Simulation summary

vdW-DF-C09 predicts that CdMg<sub>2</sub>Se<sub>4</sub>Zn (space group I-4) has a volume per atom of 26.4 Å3/atom. GGA-PBEsol gives NiTiZr (space group I4mm) a volume per atom of 16.0 Å3/atom. HSE predicts that SrCaY2Au4Zn4 (space group C2/m, monoclinic) (remark: doubtful: the average over energy may be far from the value at the Fermi level itself, and can even change the other way) has a DOS within ~0.4 eV of E<sub>F</sub> of 0.522 states/eV per atom. DFT-LDA gives B<sub>2</sub>GaP<sub>3</sub> (space group Imm2) a conduction-band effective mass of 0.32 m_0. r2SCAN+SOC predicts that Al<sub>3</sub>La<sub>2</sub>Pt (space group R-3m) (at 1 GPa) has a DOS within ~0.2 eV of E<sub>F</sub> of 0.500 states/eV per atom. HSE predicts that cubic boron monophosphide has a theoretical smallest direct gap of 4.383 eV. Experimentally, BP (F-43m) has a smallest direct gap of 4.25 eV (film, photo- and electroreflectance). GGA-PBEsol gives Ir<sub>6</sub>TaZr (space group P4/mmm) a volume per atom of 14.9 Å3/atom. HSE predicts that AlB<sub>3</sub>P<sub>2</sub>Sb<sub>2</sub> (space group Cmm2) (at 3 GPa) (remark: doubtful) has a theoretical smallest direct gap of 0.350 eV. GGA-PBEsol gives FeRh<sub>4</sub> (space group I4/m) (remark: not the ground state) a DOS within ~0.2 eV of E<sub>F</sub> of 1.250 states/eV per atom, a spin polarisation near the Fermi level of 3.61 %, a Hill-averaged shear modulus G<sub>H</sub> of 139.4 GPa, a Young's modulus (Voigt–Reuss–Hill average) of 354.1 GPa, an elastic constant C<sub>11</sub> of 419.6 GPa and an elastic constant C<sub>12</sub> of 160.9 GPa. HSE gives Cr<sub>5</sub>Ti (space group C2/m) ((010) in-plane biaxial strain of -1.6%) (remark: without LO-TO splitting) a highest phonon wavenumber at q = 0 (without LO–TO splitting) of 388 cm⁻¹. r2SCAN+D3(BJ) predicts that CHf<sub>2</sub>NTi<sub>2</sub> (space group Pm) has a volume per atom of 14.1 Å3/atom. WC predicts that CdIn2SiO6 (space group R3) has a formation enthalpy of -1.79 eV per atom. SCAN+rVV10 predicts that BaAl<sub>2</sub>O<sub>4</sub> (barium aluminum oxide) (space group C2) (remark: doubtful) has a volume per atom of 14.7 Å3/atom. Measurements on BaAl2O4 (P6322) find a volume of 14.82 Å³/atom (diffraction). HSE predicts that InPtRhZn (space group Pmmm) has a volume per atom of 15.4 Å3/atom. vdW-DF predicts that Br<sub>6</sub>Na<sub>2</sub>SnSr (space group R3) (remark: doubtful) has an orientationally averaged effective hole mass (harmonic average) of 2.741 m_0. HSEsol gives CrRuTaV (space group P4mm) (remark: without LO-TO splitting) a highest phonon wavenumber at q = 0 (without LO–TO splitting) of 373 cm⁻¹. GGA-PBEsol predicts that Hg<sub>3</sub>S<sub>2</sub>Te<sub>2</sub>Zn (space group Pmm2) has a volume per atom of 28.0 Å3/atom. GGA-PBEsol gives Ga<sub>3</sub>Mg<sub>2</sub>Pd (space group Pmm2) (remark: doubtful) a DOS within ~0.2 eV of E<sub>F</sub> of 0.281 states/eV per atom. BLYP gives AgGaZr<sub>6</sub> (space group Pm-3) a formation enthalpy of -0.16 eV per atom. optB88-vdW predicts that Bi<sub>3</sub>Rh<sub>4</sub>SbZr<sub>4</sub> (space group P-43m) has a volume per atom of 22.0 Å3/atom. rev-vdW-DF2 predicts that rock-salt CaO (space group Fm-3m) (+1.6% uniaxial strain along [110]) has a strain energy of 2.064 meV per atom and a σ (uniaxial, tension positive) of 2.931 GPa. DFT-LDA predicts that FeSi<sub>2</sub> (iron disilicide) (space group Fm-3m) ((001) in-plane biaxial strain of +2.4%) has a DOS within ~0.2 eV of E<sub>F</sub> of 0.834 states/eV per atom, an average v<sub>F</sub> of 4.155 10⁵ m/s, a strain energy of 6.981 meV per atom and an average of the two in-plane principal stresses (tension taken as positive) of 4.244 GPa. vdW-DF2 predicts that D022 Ni<sub>3</sub>V has a formation enthalpy of -0.23 eV per atom. modified Tersoff (force field) gives elemental silicon-III ((111) in-plane biaxial strain of +0.5%) a volume per atom of 18.2 Å3/atom. Experimentally, unstrained Si (Ia-3) has a volume of 18.26 Å³/atom (diffraction).